Calculated properties

## ordered Sr0.5Ca0.5RuO3 [Imm2, orthorhombic], -1% [100] uniaxial strain
r2SCAN meta-GGA results
theoretical E_gap: 0.00 eV

## Cr2TeO6 [P42/mnm], +1.5% biaxial strain in the (001) plane
DFT (PBE) results
remark: not the ground state
net magnetic moment μ: 0.67 μ_B/atom

## CoNiGeSi [Pmc21, orthorhombic], +1.5% [010] uniaxial strain, lateral dimensions fixed
DFT (PBEsol) results
density of states within about 0.2 eV of the Fermi energy: 0.343 states/eV per atom
strain energy: 2.228 meV/atom
stress along the uniaxial loading direction (positive for tension): 3.829 GPa

## Sn4SiC3 [P3m1, trigonal]
DFT (PBEsol) results
density of states within about 0.2 eV of the Fermi energy: 0.326 states/eV per atom

## IrRuNi6Si8 [Pm, monoclinic]
DFT (PBEsol) results
density of states within about 0.4 eV of the Fermi energy: 0.317 states/eV per atom

## D022 tantalum trialuminide
DFT (PBE) results
density of states within about 0.2 eV of the Fermi energy: 0.165 states/eV per atom
average band velocity magnitude at EF: 3.473 10⁵ m/s

## MgAuAl [F-43m, cubic]
MACE-MPA-0 (machine-learned potential) results
bulk modulus B: 66 GPa

## Nb5Al2C3 [R-3m, rhombohedral], ε_biax = +1.5% in the (0001) plane
DFT (PBEsol) results
cell volume per atom: 13.9 Å^3/atom

## HfCoPtSi2 [Cmme, orthorhombic]
SCAN results
remark: doubtful: it includes the strain energy of another functional's geometry
heat of formation: -0.84 eV/atom

## CaMnBi2 [I-4m2, tetragonal], +4.5% [100] uniaxial strain, lateral dimensions fixed
DFT (PBEsol) results
theoretical E_gap: 0.00 eV
expt.: unstrained CaMnBi2 (P4/nmm): band gap = 0 eV (a metal, no gap)

## Hf3ZrO8 [P-4m2]
revPBE results
electron effective mass m*: 1.04 mₑ

## TiMo2SnSe8 [C2/m]
DFT (PBEsol) results
mass density: 6.154 g/cm³
average nearest-neighbour interatomic distance: 2.542 Å
cell parameter a: 11.88 Å
b: 6.722 Å
lattice constant c: 7.756 Å
∠(a, c) of the conventional cell: 120.4 deg

## TaTi4N5 [P-6m2, hexagonal]
PET-OMat-S (machine-learned potential) results
cell volume per atom: 10.1 Å^3/atom

## ordered Ti0.5Hf0.5C [P4/mmm, tetragonal]
MACE-MPA-0 (machine-learned potential) results
c44: 173.8 GPa
Poisson's ratio (Voigt–Reuss–Hill average): 0.191
longitudinal sound velocity vl (polycrystalline): 7.457 km/s
S-wave velocity of the polycrystalline material: 4.611 km/s
θD^el: 669.4 K

## HfNb3N4 [R-3m]
PET-MAD-S 1.6 (machine-learned potential) results
c44: 163.7 GPa

## Li3Pb [Fm-3m, cubic]
DFT (PBEsol) results
density of states within about 0.2 eV of the Fermi energy: 0.319 states/eV per atom
average band velocity magnitude at EF: 8.380 10⁵ m/s

## TiMoC [I-4m2, tetragonal], (001) biaxial strain, ε∥ = +1%, ε⊥ = 0
PET-OMat-S (machine-learned potential) results
strain energy: 4.368 meV/atom
mean biaxial stress (tension positive): 5.192 GPa

## TiCo6Ge3Si3 [P-6m2, hexagonal]
PET-OMat-S (machine-learned potential) results
heat of formation: -0.45 eV/atom

## BaAuTeF [P4/nmm, tetragonal]
PET-MAD-S 1.6+D3(BJ) (machine-learned potential) results
heat of formation: -2.10 eV/atom

## NiAs (nickel arsenide) [Fm-3m, cubic]
PET-OMat-S (machine-learned potential) results
heat of formation: -0.03 eV/atom
expt.: NiAs (P63/mmc): formation enthalpy = -73.291 kJ/mol (single crystal, 298.15 K)

## InLi3Se2 [Cmme, orthorhombic]
DFT (PBEsol) results
cell volume per atom: 29.2 Å^3/atom

## CdSnP2 (cadmium tin phosphide) [P3m1, trigonal], P = 3 GPa
r2SCAN meta-GGA results
theoretical E_gap: 0.00 eV
expt.: CdSnP2 (chalcopyrite, I-42d) at ambient pressure: band gap = 1.17 eV (298 K, direct)

## Sc3InN4 [Fmmm]
SevenNet-l3i5 (machine-learned potential) results
relative energy vs. Pmmm ordering: 6.138 meV/atom

## PbCl2-type stannous chloride, ε_biax = +3% in the (100) plane
vdW-DF results
strain energy: 4.807 meV/atom
mean biaxial stress (tension positive): 0.824 GPa

## AlPS2Te2 [C2], +3% biaxial strain in the (001) plane, other dimensions held
PBE+D3(BJ) results
lowest q = 0 optical phonon frequency ν_opt (minus sign if imaginary): 42.12 1/cm

## Y2Pt2BiSb [R3m, rhombohedral]
PET-OMat-S (machine-learned potential) results
polycrystalline shear modulus in the Voigt-Reuss-Hill approximation: 46.95 GPa
isotropic Young's modulus in the Voigt–Reuss–Hill (VRH) scheme: 120.8 GPa
c11: 158.1 GPa
c12: 63.10 GPa
c13: 60.98 GPa
c33: 160.4 GPa

## ordered W0.5Mo0.5 [Cmmm, orthorhombic]
DFT (PBE) results
lowest q = 0 optical phonon frequency ν_opt (minus sign if imaginary): 137.3 1/cm

## Sn2GeSe6, 2D sheet
DFT (PBEsol) results
ionization potential: 5.93 eV

## 3R graphite (carbon), R-3m (form 1) before relaxation
rev-vdW-DF2 results
polycrystalline shear modulus in the Voigt-Reuss-Hill approximation: 117.3 GPa
isotropic Young's modulus in the Voigt–Reuss–Hill (VRH) scheme: 282.8 GPa
ΔE relative to P63/mmc: 0.13 meV/atom
Poisson's ratio (Voigt–Reuss–Hill average): 0.206
expt.: C (diamond, Fd-3m): shear modulus = 535.7 GPa (298 K, isotropic average), Young's modulus = 1140 GPa, Poisson's ratio = 0.07 (CVD)

## ε-gallium selenide
PBE+D3(BJ) results
remark: without LO-TO splitting
highest-frequency Γ mode without LO–TO splitting: 303 1/cm
expt.: highest zone-centre phonon = 308 cm⁻¹ (ε, 298 K, A1' mode, Raman)

## ferroelectric lithium tantalate [R3c, rhombohedral], ε_biax = -0.5% in the (0001) plane
PET-MAD-S 1.6 (machine-learned potential) results
cell volume per atom: 10.4 Å^3/atom
expt.: unstrained LiTaO3 (R3c): volume = 10.57 Å³/atom (293 K, diffraction)

## MgGe2SnO5 [P3m1, trigonal]
rSCAN results
theoretical E_gap: 0.31 eV